crystal & symmetry & theory & calculated direct band gap [eV] & experiment \\
\hline
ordered ZnS$_{0.25}$Se$_{0.75}$ & Cm, monoclinic & PBE0+SOC & 2.997 & - \\
Sr$_2$Sb$_2$O$_2$S$_3$ & C2/m, monoclinic & DD-RSH-CAM & 1.842 & Sr2Sb2O2S3 (P21/c): band gap = 2.44 eV (powder, diffuse reflectance) \\